Computed values

GaAl2PAs2 [P3m1], [0001] axis strained uniaxially by +1% by DFT (PBEsol) -> unit cell dimension a 3.956 angstrom, lattice constant c 9.795 angstrom, crystallographic density Dx 3.809 g/cc, average nearest-neighbor distance ⟨dNN⟩ 2.417 angstrom, smallest first-neighbour distance of aluminum 2.387 angstrom, maximum first-shell bond length around aluminum 2.472 angstrom
HfZr2Se6 [C2/m], +1.6% uniaxial strain along [100] by PBE+D3(BJ) -> unit cell dimension a 19.67 angstrom, unit-cell parameter b 3.728 angstrom, lattice constant c 6.033 angstrom, crystallographic density Dx 6.266 g/cc, average nearest-neighbor distance ⟨dNN⟩ 2.679 angstrom, smallest first-neighbour distance of hafnium 2.669 angstrom
intermetallic Fe3Ni2 [C2/m] by DFT (PBEsol) -> unit cell dimension a 11.49 angstrom, unit-cell parameter b 3.971 angstrom, lattice constant c 2.421 angstrom, crystallographic density Dx 8.680 g/cc, average nearest-neighbor distance ⟨dNN⟩ 2.400 angstrom, conventional unit cell angle β 99.23 °
Cu2InAlO4 [P-3m1], -1.6% biaxial strain in the (0001) plane by DFT (PBEsol) -> unit cell dimension a 3.020 angstrom, lattice constant c 11.63 angstrom, crystallographic density Dx 6.020 g/cc, average nearest-neighbor distance ⟨dNN⟩ 1.891 angstrom, smallest first-neighbour distance of aluminum 1.970 angstrom, maximum first-shell bond length around aluminum 1.970 angstrom
potassium zirconium tungsten oxide K2ZrWO6 [P4/mmm], at p = 6 GPa by r2SCAN meta-GGA -> unit cell dimension a 3.994 angstrom, lattice constant c 8.076 angstrom, crystallographic density Dx 5.789 g/cc, average nearest-neighbor distance ⟨dNN⟩ 2.112 angstrom, smallest first-neighbour distance of potassium 2.789 angstrom, maximum first-shell bond length around potassium 2.892 angstrom
ordered TaS0.75Se1.25 [Pm], ε_biax = -1% in the (001) plane by PBE+D3(BJ) -> unit cell dimension a 5.793 angstrom, unit-cell parameter b 3.342 angstrom, lattice constant c 12.56 angstrom, crystallographic density Dx 8.298 g/cc, average nearest-neighbor distance ⟨dNN⟩ 2.509 angstrom, smallest first-neighbour distance of sulfur 2.447 angstrom
hafnium tin oxide HfSnO4 [Cmmm], [010] axis strained uniaxially by -1.5% by DFT (PBE) -> unit cell dimension a 6.837 angstrom, unit-cell parameter b 6.795 angstrom, lattice constant c 3.238 angstrom, crystallographic density Dx 7.974 g/cc, average nearest-neighbor distance ⟨dNN⟩ 2.083 angstrom, ⟨ε⊥⟩ 0.171 %
Sn5SiGe6 [P3m1], ε_biax = -1% in the (11-20) plane by DFT (PBEsol) -> unit cell dimension a 4.239 angstrom, lattice constant c 20.63 angstrom, crystallographic density Dx 5.423 g/cc, average nearest-neighbor distance ⟨dNN⟩ 2.520 angstrom, smallest first-neighbour distance of tin 2.607 angstrom, maximum first-shell bond length around tin 2.801 angstrom
AlGaN2 [P3m1], -1.5% uniaxial strain along [1-100] by DFT (PBE) -> unit cell dimension a 3.141 angstrom, lattice constant c 5.155 angstrom, crystallographic density Dx 4.657 g/cc, average nearest-neighbor distance ⟨dNN⟩ 1.916 angstrom, smallest first-neighbour distance of nitrogen 1.907 angstrom, maximum first-shell bond length around nitrogen 1.981 angstrom
GeSb2Te4 [R3m], [1-100] axis strained uniaxially by -1.5% by rev-vdW-DF2 -> unit cell dimension a 4.235 angstrom, lattice constant c 41.48 angstrom, crystallographic density Dx 6.327 g/cc, average nearest-neighbor distance ⟨dNN⟩ 2.977 angstrom, smallest first-neighbour distance of tellurium 2.830 angstrom, maximum first-shell bond length around tellurium 3.247 angstrom; vs observed: unstrained GeSb2Te4 (stable, layered, R-3m): density = 6.467 g/cm³ (calculated from lattice parameters)
β-AgBiSe2 by DFT (PBE) -> unit cell dimension a 4.198 angstrom, lattice constant c 19.86 angstrom, crystallographic density Dx 7.802 g/cc, average nearest-neighbor distance ⟨dNN⟩ 2.912 angstrom, smallest first-neighbour distance of silver 2.888 angstrom, maximum first-shell bond length around silver 2.888 angstrom; vs observed: a = 4.165, c = 19.793 Å (diffraction); AgBiSe2 (P-3m1): density = 7.95 g/cm³ (300 K, X-ray density)
brannerite-type ZnV2O6, ε_biax = -2.4% in the (001) plane by r2SCAN meta-GGA -> unit cell dimension a 9.034 angstrom, unit-cell parameter b 3.413 angstrom, lattice constant c 6.770 angstrom, crystallographic density Dx 4.458 g/cc, average nearest-neighbor distance ⟨dNN⟩ 1.739 angstrom, smallest first-neighbour distance of zinc 1.976 angstrom; vs observed: ZnV2O6 (monoclinic ambient phase, C2/m): a = 9.265, b = 3.524, c = 6.589 Å (300 K, powder XRD, on the paper's own axes); unstrained ZnV2O6 (C2): density = 4350 kg/m³
zinc oxide ZnO, ε_biax = -3% in the (11-20) plane by DFT (PBE) -> unit cell dimension a 3.242 angstrom, lattice constant c 5.147 angstrom, crystallographic density Dx 5.594 g/cc, average nearest-neighbor distance ⟨dNN⟩ 1.989 angstrom, smallest first-neighbour distance of zinc 1.989 angstrom, maximum first-shell bond length around zinc 1.996 angstrom; vs observed: unstrained ZnO (wurtzite, P63mc): a = 3.249, c = 5.207 Å (300 K), density = 5.675 g/cm³ (298 K, X-ray)
lead zirconium titanium oxide Pb2ZrTiO6 [I4/m], ε_biax = -0.8% in the (001) plane by DFT (PBEsol) -> unit cell dimension a 5.609 angstrom, lattice constant c 8.171 angstrom, crystallographic density Dx 8.390 g/cc, average nearest-neighbor distance ⟨dNN⟩ 2.103 angstrom, smallest first-neighbour distance of zirconium 2.077 angstrom, maximum first-shell bond length around zirconium 2.100 angstrom
intermetallic Ta3Nb4Ru7 [P4mm], ε_biax = +2.25% in the (001) plane by DFT (PBE) -> unit cell dimension a 3.129 angstrom, lattice constant c 23.34 angstrom, crystallographic density Dx 11.79 g/cc, average nearest-neighbor distance ⟨dNN⟩ 2.726 angstrom, smallest first-neighbour distance of ruthenium 2.664 angstrom, maximum first-shell bond length around ruthenium 3.157 angstrom
calcium palladium nickel arsenide Ca4Pd4NiAs5 [Cmcm] by DFT (PBE) -> unit cell dimension a 4.200 angstrom, unit-cell parameter b 32.38 angstrom, lattice constant c 8.393 angstrom